- TaWMoN3 in P3m1, neutral antisite Mo on the W sublattice, 24-atom cell: GGA-PBE electronic density of states near the Fermi level (within about 0.4 eV) 0.468 states/eV per atom
- filled skutterudite LaRu4P12, Mn at the Ru position, 1 in 8: GGA-PBEsol electronic density of states near the Fermi level (within about 0.4 eV) 0.261 states/eV per atom, spin polarization P close to the Fermi level -34.67 %, net μ_spin per cell 1.934 μ_B, max. atomic spin moment ms 1.620 μ_B
- CrTiN2(110) surface in P4/mmm, 8.3 Å film: GGA-PBEsol theoretical energy band gap 0.0 eV
- SrAlGe(11-20) surface in P-6m2, 6.5 Å film: LDA theoretical energy band gap 0.0 eV; vs measured: bulk SrAlGe (P-6m2): band gap 0 eV (a metal, no gap)
- Au2In2SnSb in Amm2: GGA-PBEsol mean atomic volume 24 Å³/atom
- TaMo2SbN2(110) surface in P4mm, 4.4 Å film: GGA-PBEsol electron work function 4.2 eV
- GaAlN2 in P3m1: PET-OMat-S (machine-learned potential) formation enthalpy -1.0 eV per atom
- yttrium orthovanadate in I41/amd: r²SCAN mean atomic volume 13 Å³/atom; vs measured: volume 13.28 Å³/atom (diffraction)
- indium monotelluride, 2D sheet: HSE06 ionization potential (IP) 5.8 eV
- WMoN2 in I4mm: PET-OMat-S (machine-learned potential) bulk modulus B0 227 GPa
- Ga2TeSe in P-3m1, 2D sheet, 1 layer: optB86b-vdW theoretical smallest direct gap 1.198 eV; vs measured: GaTe0.5Se0.5 (alloy, monoclinic, C2/m): band gap 1.8 eV (nanostructure, photoluminescence)
- HfTiIr2Si4 in Pm, Pd at the Ir position (site 1 of 2), 1 in 8: r²SCAN (remark: doubtful: it includes the strain energy of another functional's geometry) substitution energy 0.1 eV